Simulation summary

Crystal  Space group  System  expt.  Theory  Remark  Formation energy from the elements [eV/atom]
AuCuIn2  Cmmm  -  -  SevenNet-0 (machine-learned potential)  -  -0.1
GeO8Si2Sn  P1  -  -  GGA-PBE  -  -2.1
AlCoFeNi  P4mm  -  -  PET-OMat-S (machine-learned potential)  -  -0.3
As3FeMn3Ru2  Amm2  -  -  DFT-LDA  doubtful: it includes the strain energy of another functional's geometry  0.0
Mo2SSe3  Pmn21  -  -  rev-vdW-DF2  -  -0.8
Zr2Sn2S4TeSe3  -  sheet  -  GGA-PBEsol  -  -0.8
LaOBiS2  P4/nmm  -  -  PBE+D3(BJ)  -  -1.9
CoRh  P-6m2  -  -  DFT-LDA  doubtful: it includes the strain energy of another functional's geometry  0.1
SeTeW  Pm  2D sheet, 1 layer  -  PBE+D3(BJ)  -  -0.2
Ge4SeS3  -  sheet  -  GGA-PBE  -  -0.2
WMoS2Te2  Pm  sheet, 1 layer  -  optB88-vdW  doubtful: it includes the strain energy of another functional's geometry  -0.5
CoNi2Si6  I4/mmm  -  -  r²SCAN  -  -0.4
Y4Sc2AlInN8  Pm  -  -  GGA-PBEsol  doubtful: it includes the strain energy of another functional's geometry  -1.6
AgCoCuPd  P3m1  -  -  GGA-PBEsol  -  0.3
HfO2  Pbca  -  HfO2 (P21/c): formation enthalpy -1145 kJ/mol (298 K, Barin thermochemical tables)  MACE-MPA-0 (machine-learned potential)  -  -3.7
Co2GeNiSi2Ti3  Pm  -  -  WC  doubtful: it includes the strain energy of another functional's geometry  -0.8